First-principles data

[SevenNet-0 (machine-learned potential)] NaKF₂ (R-3m, rhombohedral): V/N = 24 A^3/atom
[r²SCAN] AlTiHf₂ (P4/mmm, tetragonal): V/N = 19 A^3/atom
[rev-vdW-DF2] CdSbAs (P3m1, trigonal): V/N = 26 A^3/atom
[r²SCAN] AlLa₂Mg (Fm-3m, cubic): V/N = 29 A^3/atom
[GGA-PBEsol] Ni₂PdGe₄ (R-3m, rhombohedral), +4.5% biaxial strain in the (0001) plane: V/N = 16 A^3/atom
[r²SCAN] MgAg2SiTe4 (I-42m), -3% biaxial strain in the (100) plane: V/N = 31 A^3/atom
[MS-B86bl] ZnMgO₂ (R3m, rhombohedral), +1.2% biaxial strain in the (10-10) plane: V/N = 12 A^3/atom
[MS0] Al₂GaBP₄ (Pmm2, orthorhombic), at 1.5 GPa: V/N = 18 A^3/atom
[r²SCAN] Sc3AlN4 (R-3m), +1% biaxial strain in the (0001) plane: V/N = 11 A^3/atom
[r²SCAN] MgCdSSe (R3m, rhombohedral): V/N = 26 A^3/atom
[r²SCAN+D3(BJ)-ATM] Rb₂TeO₄ (I-42m, tetragonal): V/N = 29 A^3/atom
[SCAN+rVV10] InAl₃S₆ (Cm, monoclinic), +2% biaxial strain in the (001) plane: V/N = 26 A^3/atom
[PET-MAD-S 1.6 (machine-learned potential)] InCuAgMg (F-43m, cubic): V/N = 17 A^3/atom
[AM05] YAsTe (P4/nmm, tetragonal), at 3 GPa: V/N = 23 A^3/atom
[MACE-MPA-0 (machine-learned potential)] InLaCuGa2 (I-4m2): V/N = 21 A^3/atom
[HSE] HgAg₂SiS₄ (I-42m, tetragonal): V/N = 23 A^3/atom
[BEEF-vdW] WCu2 (I4/mmm): V/N = 14 A^3/atom
[LDA] WC-type OsB: V/N = 10 A^3/atom
[rev-vdW-DF2] PtScMg (Cmcm, orthorhombic), -1.5% biaxial strain in the (001) plane: V/N = 18 A^3/atom
[GGA-PBEsol] Hg₃STe₂ (P6₃mc, hexagonal): V/N = 31 A^3/atom
[r²SCAN] AlBAs₂ (P-4m2, tetragonal), -0.75% biaxial strain in the (001) plane: V/N = 18 A^3/atom
[GGA-PBEsol] In₃Hf₂Mg (P4/mmm, tetragonal): V/N = 21 A^3/atom
[r²SCAN] ZrTiFeAl3 (R3m) (remark: doubtful): V/N = 16 A^3/atom
[GGA-PBEsol] GaFe₂B₂ (Cmmm, orthorhombic): V/N = 9 A^3/atom
[optB88-vdW] La2CuSi (Fm-3m): V/N = 25 A^3/atom
[MACE-MPA-0+D3(BJ) (machine-learned potential)] Bi3AsS2Se4 (Cm): V/N = 26 A^3/atom
[r²SCAN] PdCaO₃ (C2/m, monoclinic): V/N = 13 A^3/atom
[r²SCAN] RaBaSe₂ (Pmmm, orthorhombic), 3 + 3 superlattice: V/N = 38 A^3/atom
[optPBE-vdW] InCoMn₂ (F-43m, cubic), -0.5% biaxial strain in the (111) plane (remark: not the ground state): V/N = 15 A^3/atom
[r²SCAN] A15 Nb₃Ge (Pm-3n, cubic), +0.75% uniaxial strain along [110]: V/N = 17 A^3/atom [experiment: unstrained Nb3Ge (Pm-3n): volume = 17.25 Å³/atom (diffraction)]
[SevenNet-l3i5 (machine-learned potential)] CoNiTa₄ (I422, tetragonal), +1% uniaxial strain along [001]: V/N = 16 A^3/atom
[LDA] VP₂ (C2/m, monoclinic): V/N = 13 A^3/atom